Calculated properties

| Crystal | Space group | System | Functional | Result | lab value |
|---|---|---|---|---|---|
| TiMnPd2 | P4/mmm | - | r2SCAN meta-GGA | ΔH$_f$ -0.5 eV atom⁻¹ | - |
| MnNH$_5$ | C2/m, #12 | - | r2SCAN+rVV10 | mass density 1.70 g/cc; formation energy with respect to competing phases 68 meV/atom; cohesive energy 3.02 eV atom⁻¹ | - |
| CsCuThSe$_3$ (cesium copper thorium selenide) | Cmcm, #63 | - | HSE06 hybrid DFT | calculated E$_g$ (direct) 2.60 eV | - |
| CsV$_2$F$_7$ (cesium vanadium fluoride) | P2/c, #13 | - | r2SCAN+U | calculated E$_g$ (direct) 1.47 eV | - |
| RbSrI$_3$ (rubidium strontium iodide) | R3c, #161 | - | vdW-DF3-opt2 | ΔH$_f$ -1.6 eV atom⁻¹ | - |
| La$_2$MnRhO$_6$ (lanthanum manganese rhodium oxide) | P2$_1$/c, #14 | - | r2SCAN+U | V/N 12 Å^3/atom | - |
| CsTlO (cesium thallium oxide) | C2/m, #12 | - | r2SCAN meta-GGA | V/N 29 Å^3/atom | - |
| Ti$_3$SbN | Pm$\bar{3}$m, #221 | - | r2SCAN meta-GGA | mass density 6.26 g/cc; formation energy with respect to competing phases 148 meV/atom; cohesive energy 5.26 eV atom⁻¹; DOS(E$_F$) 0.67 per eV per atom | - |
| huebnerite WMnO4 | - | - | HSE06 hybrid DFT | maximum local moment m$_{max}$ 4.20 μB; volume magnetization μ$_{0M}$ 0.00 T; energy of the lowest non-ferromagnetic order relative to the ferromagnetic state -9 meV per magnetic atom | ordered moment 4.6 μB (for Mn, at a low temperature, by neutron powder diffraction, on a polycrystal) |
| Sc4SiTe2 | I4/mcm | - | DFT (PBE) | V/N 23 Å^3/atom | - |
| AlCrO2 | R-3m | - | r2SCAN+U | mass density 4.39 g/cc; formation energy with respect to competing phases 165 meV/atom; DOS(E$_F$) 0.08 per eV per atom | - |
| Fe2PdP | I-42m | - | r2SCAN meta-GGA | maximum local moment m$_{max}$ 2.64 μB; volume magnetization μ$_{0M}$ 1.13 T; absolute spin polarisation at the Fermi level 29 %; energy of the lowest non-ferromagnetic order relative to the ferromagnetic state 93.2 meV per magnetic atom | - |
| Li$_6$Ca$_3$Mg$_2$O$_8$ (lithium calcium magnesium oxide) | R$\bar{3}$m, #166 | - | r2SCAN meta-GGA | magnetization M 0.0 μB/atom | - |
| CsAgI3 | I4/mmm | - | r2SCAN+rVV10 | ΔH$_f$ -0.9 eV atom⁻¹ | - |
| LiMn$_8$Ge$_3$ (lithium manganese germanide) | Imm2, #44 | double counting: fixed, kelvin: 600 | PBEsol+DMFT at 600 K with a fixed double counting | magnetic-ion character at the poorer band edge in DMFT, set to 0 if gapless or if a wide band determines the gap 0.0 % | - |
| Y$_3$ScH$_4$ (yttrium scandium hydride) | Fm$\bar{3}$m, #225 | - | r2SCAN meta-GGA | V/N 16 Å^3/atom | - |